ZnS in P63/mmc | PBE+D3(BJ) | ΔHf -0.59 eV per atom; vs lab value: ZnS (sphalerite, F-43m): formation enthalpy = -206 kJ/mol (298 K)
TaNbAl6 in Cmmm | r²SCAN | ΔHf -0.43 eV per atom
hexagonal WHfC2 in P-6m2 | PBEsol | ΔHf -0.17 eV per atom
trigonal ordered In0.5Ga0.5N in P3m1 | r²SCAN | ΔHf -0.28 eV per atom
tetragonal RuNiSi4 in P4/mmm | r²SCAN | ΔHf -0.35 eV per atom
CsCl-type IrGa in Pm-3m | PBE (remark: doubtful: it includes the strain energy of another functional's geometry) | ΔHf -0.31 eV per atom; vs lab value: formation enthalpy = -86.6 kJ/mol (298 K, direct synthesis calorimetry)
trigonal AuPd2InSn2 in P-3m1 | PBE (remark: doubtful: it includes the strain energy of another functional's geometry) | ΔHf -0.26 eV per atom
tetragonal SnGe4C in I-4m2 | LAK (remark: doubtful: it includes the strain energy of another functional's geometry) | ΔHf 0.57 eV per atom